First-principles data

hybrid DFT (HSE06) predicts that pyroxene-type BiGaO<sub>3</sub> has a calculated smallest direct gap of 3.17 eV and a calculated E<sub>g</sub> (with SOC) of 2.91 eV. DFT (r2SCAN) predicts that HfMnFe<sub>4</sub> (F-43m) has a shear modulus of 78 GPa and a Young's modulus (Y) of 196 GPa. DFT (r2SCAN) gives the (110) surface plane of zinc blende boron phosphide (F-43m) a surface energy of 2.10 J/m2. r2SCAN+rVV10 predicts that the (10-11) surface plane of LiMnO<sub>4</sub>·3H<sub>2</sub>O (P6<sub>3</sub>mc) (spin-paired calculation) (remark: may be polar) has a surface energy of 0.39 J/m2. DFT (r2SCAN) gives hexagonal LiZnSb (P63mc) a bulk modulus K of 51 GPa. DFT (r2SCAN) predicts that V<sub>3</sub>CAs (Cmcm) has a mass per unit volume of 6.65 g/cc, a ΔE vs. competing phases of 23 meV atom⁻¹, a cohesive energy of the solid of 5.50 eV/atom and a D(E<sub>F</sub>) of 0.66 per eV per atom. DFT (r2SCAN) gives Ba2AgO3 (Immm) a cell volume per atom of 18.2 Å3/atom. When MgZn3Te4 (alloy, F-43m) is measured, the band gap is 2.4 eV (UV-vis-NIR transmittance). hybrid DFT (HSE06) gives MgZn<sub>3</sub>Te<sub>4</sub> (I-42m) a calculated band gap E<sub>g</sub> of 2.46 eV.